First-principles data

According to PBE, hexagonal hafnium aluminum carbide (Hf4Al3C6) (P63/mmc, #194) has a calculated band-gap energy of 0.0 eV.
According to SevenNet-0 (machine-learned potential), monoclinic cobalt palladium nickel germanide (CoPd2NiGe4) (Pm, #6) (ε_[001] = +1.5%, uniaxial) (remark: doubtful: it relaxed to a cell whose proportions differ from the given one's by over 8%) has a strain energy of 0.622 meV/atom and an applied uniaxial stress (σ > 0 for tension) of 0.910 GPa.
At the PBE level, monoclinic calcium magnesium nitride (Ca3Mg3N4) (P2/m, #10) shows a G_Hill of 40.10 GPa, an isotropic Young's modulus in the Voigt–Reuss–Hill (VRH) scheme of 102.2 GPa, a VRH Poisson's ratio of 0.274, a polycrystalline P-wave velocity of 7.098 km s⁻¹ and an isotropic aggregate VS of 3.958 km s⁻¹.
At the revPBE level, orthorhombic lead aluminum hafnium oxide (PbAl2HfO6) (Imm2, #44) shows a conduction-band effective mass of 1.16 m_e.
According to GW (G0W0@PBE), 2H-tungsten telluride ((0001)-plane biaxial strain: +1.5%) has a calculated band-gap energy of 1.1 eV. Experiment gives WTe2 (6-layer polytype, Pmn21) a band gap of 0.03 eV (film, doped, 2 layers, 10 K, ARPES).
According to CHGNet 0.3.0 (machine-learned potential), CuAu-I ordered InGaAs2 (P-4m2) (-0.8% biaxial strain in the (001) plane) has an average volume per atom of 27 Å³/atom.
At the PBEsol level, PrNi2B2C (I4/mmm) (-1.2% biaxial strain in the (110) plane) shows an average volume per atom of 11 Å³/atom.
At the PBEsol level, In4BrClI2 (Cm) shows a lattice constant a of 15.29 Å, a unit cell dimension b of 4.541 Å, a lattice parameter c of 9.148 Å, a crystallographic density Dx of 5.363 g/cm³, a mean NN distance of 3.062 Å and a ∠(a, c) of the conventional cell of 126.1 degrees.
At the WC level, tetragonal Li4AsH (I41/a, #88) shows an elastic stiffness c13 of 17.17 GPa, an elastic stiffness c33 of 70.93 GPa, an elastic stiffness c44 of 20.63 GPa, a VRH Poisson's ratio of 0.320, a polycrystalline P-wave velocity of 4.862 km s⁻¹ and an isotropic aggregate VS of 2.501 km s⁻¹.
According to PBEsol, tetragonal NbGeSb (P4/nmm, #129) (ε_[110] = -1.5%, uniaxial) has a ⟨ε⊥⟩ of 0.252 %.
According to LDA, an atomically thin sheet of tungsten molybdenum sulfide (WMoS4) (remark: without LO-TO splitting) has a highest phonon wavenumber at q = 0 (without LO–TO splitting) of 465 cm⁻¹.
At the SCAN level, hexagonal magnesium cobalt silicide (MgCo6Si6) (P6/mmm, #191) (remark: doubtful: it includes the strain energy of another functional's geometry) shows an E_f of -0.4 eV per atom.
According to r²SCAN, κ-carbide Fe3AlC has an average DOS within approximately ±0.2 eV of the Fermi level of 0.744 states/eV per atom, a spin polarisation in the vicinity of the Fermi level of -50.40 % and a largest single-site spin moment (m_max) of 1.948 μ_B.
According to PBEsol, orthorhombic cadmium tin copper oxide (CdSnCu2O4) (Imm2, #44) (remark: not the ground state) has an average DOS within approximately ±0.2 eV of the Fermi level of 0.371 states/eV per atom, a spin polarisation in the vicinity of the Fermi level of -16.02 % and a largest single-site spin moment (m_max) of 0.411 μ_B.
At the PET-OMAD-S+D3(BJ) (machine-learned potential) level, wurtzite gallium(III) nitride ((10-10)-plane biaxial strain: +0.8%) shows a frequency of the lowest Γ-point optical mode (negative values denote imaginary frequencies) of 130.9 cm⁻¹.
According to HSE06, CaMnAsBr (Pmm2) (remark: not the ground state) has a net spin moment of 1.3 Bohr magnetons per atom.